Pr2CoCrO6 in P21/c | DFT-r2SCAN | atomic volume 11.3 Å3/atom
Na2CdO2 in Pnma | DFT-r2SCAN | atomic volume 14.4 Å3/atom
NaMgSb (sodium magnesium antimonide) in P4/nmm | HSEsol | atomic volume 27.0 Å3/atom [experiment: volume = 27.57 Å³/atom (diffraction)]
C15 UIr2 | DFT-PBE | atomic volume 17.8 Å3/atom [experiment: volume = 17.64 Å³/atom (diffraction)]
Hg5Al2Cl8 (mercury aluminum chloride) in P-1 | r²SCAN+D4 | atomic volume 28.6 Å3/atom
Na4MnAsCl3 in P4/nmm | DFT-PBE | atomic volume 22.4 Å3/atom
GeAs in R3m | optB86b-vdW | atomic volume 24.2 Å3/atom
FeRe2O6 (iron rhenium oxide) in P4_2/mnm | DFT-r2SCAN | atomic volume 10.5 Å3/atom
W2AlSi3 (tungsten aluminum silicide) in P4mm | DFT-r2SCAN | atomic volume 13.8 Å3/atom
BaMg3Te4 (barium magnesium telluride) in Ama2 | r²SCAN+rVV10 | atomic volume 35.4 Å3/atom
NaB2F7 in C2, nonmagnetic calculation | DFT-PBE | atomic volume 14.5 Å3/atom
CrCoP (chromium cobalt phosphide) in Pnma | DFT-PBE | atomic volume 11.4 Å3/atom
Sr2NiH4 in P-3m1 | DFT-r2SCAN | atomic volume 14.2 Å3/atom
LuAuAl2 intermetallic in Cmcm | DFT-r2SCAN | atomic volume 18.6 Å3/atom
LaMnO3 in Pnma | DFT-r2SCAN | atomic volume 12.0 Å3/atom [experiment: volume = 12.14 Å³/atom (diffraction)]
Rb2LiFeF6 (rubidium lithium iron fluoride) in Fm-3m | r²SCAN+U | atomic volume 13.8 Å3/atom [experiment: Rb2LiFeF6 (R-3m): volume = 14.37 Å³/atom (diffraction)]
LaAuO2(SeO4) in P-1 | r²SCAN+rVV10 | atomic volume 15.2 Å3/atom
YTe3 (yttrium telluride) in Cmcm | rev-vdW-DF2 | atomic volume 29.9 Å3/atom
Bi2Sn2Se2S3 in Pnma, no spin | r²SCAN+rVV10 | atomic volume 26.3 Å3/atom
BePO3F in P3m1 | DFT-r2SCAN | atomic volume 16.8 Å3/atom
LiB (lithium boride) in P-42m | DFT-r2SCAN | atomic volume 9.6 Å3/atom
Ba3Nb4O13 in I4/mmm, no spin | DFT-r2SCAN | atomic volume 14.1 Å3/atom
Ba6Co5NbO17 in R3m | r²SCAN+U | atomic volume 13.8 Å3/atom
CoFe2Se4 (cobalt iron selenide) in I-42m | r²SCAN+rVV10 | atomic volume 22.5 Å3/atom
BeAl2VO6 (beryllium aluminum vanadium oxide) in P-1 | r²SCAN+U | atomic volume 9.1 Å3/atom
Pt5GeSi in P4/mmm | DFT-r2SCAN | atomic volume 15.3 Å3/atom
La2V3O9 (lanthanum vanadium oxide) in P4/mmm | DFT-r2SCAN | atomic volume 12.0 Å3/atom
Lu3Co4B14 (lutetium cobalt boride) in Cmmm | DFT-r2SCAN | atomic volume 8.7 Å3/atom
LiMnRuBr6 (lithium manganese ruthenium bromide) in C2 | r²SCAN+U+rVV10 | atomic volume 25.4 Å3/atom
NaCa2CmSe4 in I4/mmm | DFT-r2SCAN | atomic volume 26.2 Å3/atom
Ag2InGaTe4 (silver indium gallium telluride) in I-4 | DFT-HSE06 | atomic volume 32.5 Å3/atom
PrOI in P4/nmm | DFT-PBE | atomic volume 29.6 Å3/atom [experiment: volume = 25.49 Å³/atom (diffraction)]